Crystal & Symmetry & Case & Theory & Atomic volume [A^3/atom] & observed \\
\hline
Fe3AlSi & Pm-3m & - & PBE & 14.8 & - \\
ScPb2NbO6 & Pmm2 & - & PBEsol & 13.6 & - \\
Ru4Ir3 & P3m1 & - & PBEsol & 13.7 & - \\
MgZnO2 & P-4m2 & +1% biaxial strain in the (001) plane & SevenNet-l3i5 (machine-learned potential) & 12.4 & - \\
NaPdIn & F-43m & at 1.5 GPa & MS2 & 21.8 & - \\
Cd2NF & R-3m & under uniaxial strain of +0.5% in the [0001] direction & PBEsol & 14.1 & - \\
α-Zn3P2 & P42/nmc & (001)-plane biaxial strain: -1.6% & PET-OMAD-S (machine-learned potential) & 17.6 & unstrained Zn3P2 (P42/nmc): volume = 18.59 Å³/atom (diffraction) \\
Sn2SSe & Amm2 & (001)-plane biaxial strain: -0.5% & rev-vdW-DF2 & 25.3 & - \\
BaCaZr2O6 & P4/mmm & at 10 GPa & rigid-ion Morse (force field) & 13.7 & - \\
GeSiO4 & Cmmm & - & PBEsol & 8.6 & - \\
WO3 & Cmcm & under uniaxial strain of -2% in the [100] direction & r2SCAN & 13.9 & unstrained WO3 (P21/c): volume = 13.24 Å³/atom (diffraction) \\
Ca2WTeO8 & I-4 & - & r2SCAN & 13.1 & - \\
Pb2ZrTiO6 & P4/mmm & - & PBE & 13.6 & - \\
rock salt ZnO & Fm-3m & (001)-plane biaxial strain: +4.5% & PBE+D3(BJ) & 10.3 & unstrained ZnO (P63mc): volume = 11.80 Å³/atom (diffraction) \\
Y3LuO6 & R3 & - & PBE & 14.5 & - \\
Cd2SeTe & F-43m & - & bond-order (force field) & 30.6 & - \\